{"compound": "HfTiN2", "space_group": "Cm", "method": "SevenNet-0 (machine-learned potential)", "E_f [eV atom⁻¹]": -1.8}
{"compound": "Re₂Al", "space_group": "I4/mmm, tetragonal", "method": "SCAN", "remark": "doubtful: it includes the strain energy of another functional's geometry", "E_f [eV atom⁻¹]": -0.4}
{"compound": "ilmenite-type LiTaO3", "space_group": "R-3", "method": "revPBE", "E_f [eV atom⁻¹]": -2.6, "experimental value": "LiTaO3 (hexagonal, R3c): formation enthalpy = -2.9418 eV/atom (298 K)"}
{"compound": "Ti4NbN5", "space_group": "C2/m", "method": "WC", "remark": "doubtful: it includes the strain energy of another functional's geometry", "E_f [eV atom⁻¹]": -1.8}
{"compound": "ordered Sc₀.₇₅Al₀.₂₅N", "space_group": "Cmmm, orthorhombic", "method": "MACE-MPA-0+D3(BJ) (machine-learned potential)", "E_f [eV atom⁻¹]": -1.9}
{"compound": "ordered Sc₀.₂₅Ga₀.₇₅N", "space_group": "Pm, monoclinic", "method": "DFT-LDA", "remark": "doubtful: it includes the strain energy of another functional's geometry", "E_f [eV atom⁻¹]": -1.0}
{"compound": "YSi₂TaO₈", "space_group": "I4̄, tetragonal", "method": "MACE-MPA-0 (machine-learned potential)", "E_f [eV atom⁻¹]": -3.0}
{"compound": "γ-Ca₂SiO₄", "space_group": "Pnma, orthorhombic", "method": "DFT-LDA", "remark": "doubtful: it includes the strain energy of another functional's geometry", "E_f [eV atom⁻¹]": -3.5, "experimental value": "formation enthalpy = -2316 kJ/mol, or -3.429 eV/atom (powder, 298 K, high-temperature oxide melt solution calorimetry)"}
{"compound": "ordered In₀.₅Al₀.₅As₀.₅Sb₀.₅", "space_group": "P3m1, trigonal", "method": "DFT-LDA", "E_f [eV atom⁻¹]": -0.2}
{"compound": "ordered InAs₀.₂₅Sb₀.₇₅", "space_group": "Amm2, orthorhombic", "method": "DFT (r2SCAN)", "E_f [eV atom⁻¹]": -0.3}
{"compound": "ordered InGa₀.₅Al₀.₅O₃", "space_group": "P6̄m2, hexagonal", "method": "MACE-MPA-0+D3(BJ) (machine-learned potential)", "E_f [eV atom⁻¹]": -2.2}
{"compound": "ordered MgS₀.₂₅Se₀.₂₅Te₀.₅", "space_group": "P1, triclinic", "method": "DFT (PBEsol)", "E_f [eV atom⁻¹]": -1.0}
{"compound": "Mn₃Ru₃In₂C₂", "space_group": "Pmmm, orthorhombic", "method": "DFT (PBEsol)", "remark": "not the ground state", "E_f [eV atom⁻¹]": 0.0}
{"compound": "Li₂AgAl", "space_group": "Fm3̄m, cubic", "method": "DFT (PBEsol)", "E_f [eV atom⁻¹]": -0.1}
{"compound": "Ho2FeSi2", "space_group": "C2/m", "method": "DFT (PBE)", "E_f [eV atom⁻¹]": -0.7}
{"compound": "MnRuPt2Ni4", "space_group": "Pmm2", "method": "PET-OMat-S (machine-learned potential)", "E_f [eV atom⁻¹]": -0.1}